{"formula": "Fe4Co2AgAu", "sg": "Pmmm", "case": "1 + 1 superlattice", "xc": "r²SCAN", "D(E) averaged from about 0.4 eV below to about 0.4 eV above EF [states/eV per atom]": 0.638, "spin polarisation of the electronic states near the Fermi level [%]": -57.93, "highest spin magnetic moment among all atomic sites [μ_B]": 2.993}
{"formula": "Mo1 Se1 Te1", "case": "2D slab", "xc": "revPBE", "calculated lowest direct bandgap [eV]": 1.306}
{"formula": "O2 Sn1", "case": "2D slab", "xc": "GGA-PBEsol", "electron affinity (EA) [eV]": 5.80}
{"formula": "Bi1 S1 Sb1 Te2", "case": "2D slab", "xc": "r²SCAN+rVV10", "calculated bandgap energy [eV]": 1.06}
{"formula": "Hf1 O8 Sn2 Zr1", "sg": "C222, orthorhombic", "xc": "SevenNet-l3i5+D3(BJ) (machine-learned potential)", "ΔEf [eV/atom]": -2.54}
{"formula": "SnSSe", "case": "sheet, two layers, turned 180°, Se over S", "xc": "HSEsol", "remark": "doubtful", "electron affinity (EA) [eV]": 5.64}
{"formula": "WO3", "sg": "Pm-3m", "xc": "LAK", "ΔEf [eV/atom]": -2.37, "experiment": "formation enthalpy = -843 kJ/mol (ReO3 type)"}
{"formula": "Ga1 In1 S1 Se1", "case": "2D slab, 2L, θ = 180°, S atop Ga", "xc": "HSE06@PBE", "calculated lowest direct bandgap [eV]": 2.014}
{"formula": "Mo1 Te2", "case": "2D slab, 2L, θ = 180°, Te atop Mo", "xc": "optB88-vdW", "ionization energy [eV]": 5.07}
{"formula": "Co1 Cr1 Ni1 Sb2 Ti1", "sg": "R3m, rhombohedral", "case": "1/1 superlattice", "xc": "GGA-PBEsol", "average volume per atom [Å³ per atom]": 16.5}
{"formula": "defect chalcopyrite CdGa2S4", "xc": "GGA-PBE", "average volume per atom [Å³ per atom]": 23.5, "experiment": "volume = 22.37 Å³/atom (diffraction)"}
{"formula": "In1 S1", "case": "2D slab, 180°-twisted bilayer with S in the hollow position", "xc": "PBEsol+D3", "ionization energy [eV]": 6.21}